Simulation summary

Q: What does DFT (PBE) give for Cd6S4SeTe (P3m1, no. 156)?
A: The formation energy is -0.58 eV/atom.

Q: What does MACE-MPA-0 (machine-learned potential) give for SrCaPb2Se6 (I-42m)?
A: The formation energy is -0.83 eV/atom.

Task: estimate the DFT (r2SCAN) result for PbZrO3 (Pnma).
Answer: formation energy -2.76 eV/atom

Q: What does DFT (PBE) give for Co7Zn3Ga4 (R3)?
A: The formation energy is -0.07 eV/atom.

Task: estimate the PET-OMat-S (machine-learned potential) result for PdInSn2 (P-3m1).
Answer: formation energy -0.26 eV/atom

Task: estimate the DFT (r2SCAN) result for AsAlN2 (P3m1, no. 156) (remark: doubtful: it includes the strain energy of another functional's geometry).
Answer: formation energy -0.25 eV/atom

Task: estimate the SevenNet-l3i5 (machine-learned potential) result for ordered Al1.5Ga0.5O3 (R3, no. 146).
Answer: formation energy -2.71 eV/atom

Task: estimate the DFT (LDA) result for NbWCN (Fdd2, no. 43).
Answer: formation energy -0.79 eV/atom

Task: estimate the DFT (r2SCAN) result for CsBiMo2O8 (P-3m1, no. 164).
Answer: formation energy -2.07 eV/atom

Q: What does DFT (PBE) give for Ta2Zr3C5 (P-6m2) (remark: doubtful: it includes the strain energy of another functional's geometry)?
A: The formation energy is -0.20 eV/atom.

Experiment gives NaSb (P21/c) a formation enthalpy of -66.2 kJ/mol (at 298 K).
Q: What does PET-OMat-S (machine-learned potential) give for NaSb (F-43m, no. 216)?
A: The formation energy is 0.57 eV/atom.

Q: What does rSCAN give for LiHf5 (P-62m) (remark: doubtful: it includes the strain energy of another functional's geometry)?
A: The formation energy is 0.20 eV/atom.